Calculated properties

crystal, space group, system, measured, method, remark, result
(001) Ni4HfAs2 surface, #136, film thickness 5.6 Å, -, revPBE, -, electron work function 4.19 eV
(110) Ca3BN3 surface, #123, film thickness 7.5 Å, -, DFT (PBE), -, CBM depth below vacuum 1.41 eV
diamond cubic Si, Fd-3m, "(001) surface, 16.3 Å film, hydrogen-capped", -, HSE06@PBE, -, VBM depth below vacuum 5.20 eV
SnSiGe2O8, #3, -, -, SevenNet-l3i5 (machine-learned potential), -, volume 9.8 Å3/atom
Cd3ZnLi4As4, #215, -, -, rSCAN, doubtful: it includes the strain energy of another functional's geometry, E_f -0.58 eV per atom
H2ZnO2, #164, "two-dimensional structure, 1-layer-thick film", -, r2SCAN+D3(BJ)-ATM, -, VBM depth below vacuum 4.04 eV
CdZn3O4, P3m1, "Ga substituting for Zn (site 2 of 3), 1 in 12", -, DFT (PBEsol), -, ΔE_sub -0.78 eV
GeC, P-6m2, "neutral Ge vacancy, 36-atom cell, Ge-rich", -, DFT (PBEsol), -, ΔE_f 3.03 eV
NbTi2N3, #139, -, -, DFT-LDA, -, electronic density of states near the Fermi level (within about 0.2 eV) 0.416 states/eV per atom
Ni2HfSi2, #139, "Pt_Ni defect, on 1 of 10 sublattice sites", -, PW91, -, electronic density of states near the Fermi level (within about 0.4 eV) 0.516 states/eV per atom
ZnMg5O6, #65, "neutral V_Mg defect (site 1 of 3), 24 atoms per supercell", -, HSEsol, -, calculated maximum gap around the Fermi energy 4.188 eV; calculated gap between the highest occupied and lowest unoccupied levels 0.000 eV; total spin moment m_s of the cell 1.999 μ_B; maximum local spin moment 0.304 μ_B
HfSiC2, R3m, -, -, PET-OMAD-S (machine-learned potential), doubtful: the cell is unstable against strain in DFT, modulus of rigidity (Hill average) 54.04 GPa; Young's modulus E in the Hill approximation 146.2 GPa; elastic stiffness constant C11 285.0 GPa; elastic stiffness constant C12 94.32 GPa; elastic stiffness constant C13 100.5 GPa; elastic stiffness constant C33 334.7 GPa
ordered Ga0.5Al1.5O3, #146, "neutral V_Al defect (site 3 of 3), 70 atoms per supercell", "Ga0.5Al1.5O3 (alloy, R-3c): band gap = 7.88 eV (film, XPS energy-loss onset)", DFT (PBE), -, calculated maximum gap around the Fermi energy 4.239 eV; calculated gap between the highest occupied and lowest unoccupied levels 0.000 eV
Na2SbNbO6, #225, -, -, SevenNet-0 (machine-learned potential), -, modulus of rigidity (Hill average) 95.95 GPa; Young's modulus E in the Hill approximation 241.8 GPa; elastic stiffness constant C11 363.9 GPa; elastic stiffness constant C12 69.65 GPa; elastic stiffness constant C44 71.58 GPa; Γ-point frequency of the computational cell's topmost phonon branch 865.4 cm⁻¹
alpha-SnO, -, "two-dimensional structure, 1-layer-thick film", "SnO (P4/nmm): ionisation energy = 4.65 eV (film, p-type, measured in air, photoelectron spectroscopy in air)", DFT-LDA, -, VBM depth below vacuum 5.77 eV
(10-10) MoTiC2 surface, #166, film thickness 3.5 Å, -, PW91, -, electronic density of states near the Fermi level (within about 0.2 eV) 0.625 states/eV per atom